As2S2Se, 2D sheet, +2% biaxial strain in its plane by BLYP -> electron affinity χ 3.44 eV
Mo3S4Se2, 2D sheet, +1% biaxial strain in its plane by HSE06@PBE (remark: doubtful) -> VBM depth below vacuum 6.16 eV
orthorhombic GeNiPdSi (Pmn2_1, No. 31), +4.5% biaxial strain in the (001) plane by PBE -> longest center-to-vertex distance in the Pd coordination polyhedron 3.107 Å, strain perpendicular to the (001) plane -4.855 %
cubic GeMnNiV (F-43m, No. 216), at 16 GPa by PBE -> electronic DOS in a window of about ±0.2 eV centered on the Fermi energy 0.784 states/eV per atom, average electron speed at the Fermi level 1.592 10⁵ m/s, spin polarisation of the electronic states near the Fermi level 20.15 %, largest atomic spin magnetic moment 0.585 μB
monoclinic N2ScY (C2/m, No. 12), +1.6% uniaxial strain along [100], other dimensions held by SevenNet-0 (machine-learned potential) -> lowest zone-center optical phonon frequency (negative if imaginary) 137.7 cm^-1
zinc-blende FeO (F-43m, No. 216) by LDA (remark: not the ground state) -> atomic volume 11.1 Å^3/atom [experiment: FeO (R-3m): volume 10.04 Å³/atom (12 K, diffraction)]
rhombohedral AlInO3 (R3m, No. 160) by PBEsol -> ρ 5.558 g/cm³, mean nearest-neighbour distance 1.973 Å, a 3.282 Å, c-axis length 36.47 Å, average first-shell bond length around the In site 2.131 Å
NaCuH2O2 (C2) by r2SCAN -> enthalpy of formation -1.02 eV/atom
monoclinic C6NbTa3Ti2 (Pm, No. 6), +1.5% biaxial strain in the (001) plane by PBE -> electronic DOS in a window of about ±0.4 eV centered on the Fermi energy 0.328 states/eV per atom, total energy per atom referenced to zero strain 8.956 meV per atom, mean biaxial stress (tension positive) 8.637 GPa
Heusler CuNi2Sn by PBEsol -> enthalpy of formation -0.18 eV/atom
rhombohedral CNbSiW (R3m, No. 160) by PW91 -> electronic DOS in a window of about ±0.2 eV centered on the Fermi energy 0.789 states/eV per atom, average electron speed at the Fermi level 3.844 10⁵ m/s
rock-salt HfN by PBEsol -> atomic volume 11.4 Å^3/atom [experiment: volume 11.53 Å³/atom (diffraction)]
trigonal CuPd3Sn4 (P-3m1, No. 164) by r2SCAN -> lowest zone-center optical phonon frequency (negative if imaginary) 66.60 cm^-1
triclinic ordered Si2.25Ge0.75N4 (P1, No. 1) by PET-OMat-S (machine-learned potential) (remark: without LO-TO splitting) -> highest-frequency Γ mode without LO–TO splitting 997 cm^-1
orthorhombic MoSe6Te2W3 (Pmm2, No. 25) by rSCAN -> harmonic mean of the directional hole effective masses 0.916 m_e
hexagonal Al3Ga3La2Pd4 (P6/mmm, No. 191), +2% biaxial strain in the (10-10) plane by PBE -> calculated energy band gap 0.00 eV
orthorhombic FeLiO4P (Fdd2, No. 43), no spin by PBE (remark: doubtful) -> c-axis length 9.395 Å
trigonal AsHfI (P3m1, No. 156), -1% biaxial strain in the (0001) plane by GW (G0W0 from PBE) -> calculated minimum direct energy gap 2.222 eV
In2PbTe4, 2D sheet by PBE -> enthalpy of formation -0.29 eV/atom
monoclinic CNa2O3 (C2/m, No. 12), +2% biaxial strain in the (010) plane by r2SCAN -> atomic volume 11.5 Å^3/atom [experiment: unstrained CNa2O3 (C2/m): volume 11.56 Å³/atom (295 K, diffraction)]
Li2VSe2 (P-4m2), P-4m2 order with 33% unlike pairs by PBE (remark: doubtful: it includes the strain energy of another functional's geometry) -> ΔE relative to the P-4m2 ordered structure (67% unlike pairs) 47.09 meV per atom
trigonal AgCuIn (P3m1, No. 156) by LDA (remark: doubtful) -> average electron speed at the Fermi level 10.05 10⁵ m/s
V2Sn2S7Se (P3m1), -2% uniaxial strain along [11-20] by PBE+D3(BJ) -> net magnetization 0.17 μB per atom
orthorhombic CdMgPbS5Sn2 (Amm2, No. 38) by PBE -> atomic volume 23.7 Å^3/atom
tetragonal ordered Mg0.5Zn0.5O (P4/mmm, No. 123), -1.5% biaxial strain in the (001) plane by PBEsol -> strain perpendicular to the (001) plane 1.364 %
orthorhombic AsGaInN (I2_12_12_1, No. 24) by PBE -> K_0 82 GPa
beta-quartz O2Si, -1.2% uniaxial strain along [1-100] by PBE -> calculated energy band gap 5.54 eV [experiment: unstrained O2Si (phase not stated): band gap 9.0 eV (indirect)]
hexagonal ordered W0.25Mo0.75S2 (P-6m2, No. 187), -2.4% biaxial strain in the (0001) plane, other dimensions held by optB88-vdW (remark: doubtful: it includes the strain energy of another functional's geometry) -> total energy per atom referenced to zero strain 9.134 meV per atom
rhombohedral MnO3Y (R-3c, No. 167) by PBE -> net magnetization 0.80 μB per atom [experiment: MnO3Y (hexagonal, P63cm): saturation moment per atom 0.04 μB (in a saturating field, average per Mn over oxygen-deficient strained film on Al2O3 with coexisting ferromagnetic and antiferromagnetic regions, SQUID magnetometry)]
orthorhombic AlB3N4 (Imm2, No. 44), at 6 GPa by r2SCAN (remark: doubtful) -> CBM effective mass 0.82 m_e
Ti4NbN5 (C2/m) by PET-OMAD-S (machine-learned potential) -> lowest zone-center optical phonon frequency (negative if imaginary) 100.2 cm^-1
orthorhombic Br6CdCs2Pb (Pmm2, No. 25), +2.4% uniaxial strain along [010], other dimensions held by LDA -> total energy per atom referenced to zero strain 3.183 meV per atom, stress along the uniaxial loading direction (positive for tension) 1.220 GPa